Simulation summary

formula, space group, system, theory, remark, volume [Å³ per atom], measured
NbNiPt, Pma2, -, SOGGA, -, 14.2, -
V₃Ga₃Al₂, Pmmm, -, mBEEF, -, 14.0, -
Nb3Si2, P4/mbm, +1.6% biaxial strain in the (100) plane, MACE-MPA-0 (machine-learned potential), -, 16.0, -
β-Li₃TaO₄, -, +2% strain applied along the [001] axis, DFT (PBEsol), -, 9.4, "unstrained Li3TaO4 (C2/c): volume 9.43 Å³/atom (293 K, diffraction)"
MoSe₂, P6̄m2, at 2 GPa, r2SCAN+rVV10, -, 20.4, -
Ag2AlBO4, I-4, -, SevenNet-l3i5 (machine-learned potential), -, 11.3, -
Pd5AuCd2, I4/mmm, -, DFT (PBEsol), -, 15.8, -
NaGaTe₂, P4̄m2, -, HSE06 hybrid DFT, -, 34.3, -
BaRuO₃, P2₁/m, -, MACE-MPA-0 (machine-learned potential), -, 15.0, BaRuO3 (R-3m): volume 13.78 Å³/atom (diffraction)
AlGaO₃, C2/c, -, r2SCAN meta-GGA, -, 9.8, -
InN, -, +0.75% isotropic strain within the (0001) plane, r2SCAN meta-GGA, -, 15.8, unstrained InN (P63mc): volume 15.39 Å³/atom (diffraction)
KRbLiHgF₆, I4̄m2, -, r2SCAN meta-GGA, -, 14.8, -
SnSi₅, R32, -, DFT (PBEsol), -, 22.0, -
Hg₄ZnSeTe₄, I4̄m2, -, PET-OMAD-S (machine-learned potential), -, 32.1, -
Ni₄Cu₃, I4/mmm, +0.75% isotropic strain within the (001) plane, EAM (force field), -, 11.5, -
Mg₄PbP₂As₂, P4/mmm, -, r2SCAN meta-GGA, -, 24.6, -
Ru₂Hf₂C₃, C2/m, +0.75% strain applied along the [001] axis, r2SCAN meta-GGA, -, 12.5, -
Zr₂TiMoN₄, P2/m, -, DFT (PBEsol), -, 10.7, -
Cu₂Sn₂Te₃, P2₁/c, at 4 GPa, DFT (PBEsol), -, 22.4, -
Li4FeN2, Immm, -, DFT (PBEsol), doubtful: this method may have relaxed the cell to another structure than the given one, 11.7, -
Ge₄Si₇C, P3m1, -1.5% isotropic strain within the (0001) plane, r2SCAN meta-GGA, -, 18.9, -
InBi, P2/m, "P2/m-type order, 50% pairs of dissimilar atoms", r2SCAN meta-GGA, -, 30.1, InBi (P4/nmm): volume 29.88 Å³/atom (diffraction)
Mg3CdN2O, P4/mmm, -, DFT (PBEsol), -, 11.8, -
TiGe₂, I4/mmm, -, SCAN+rVV10, -, 15.7, TiGe2 (Fddd): volume 15.97 Å³/atom (diffraction)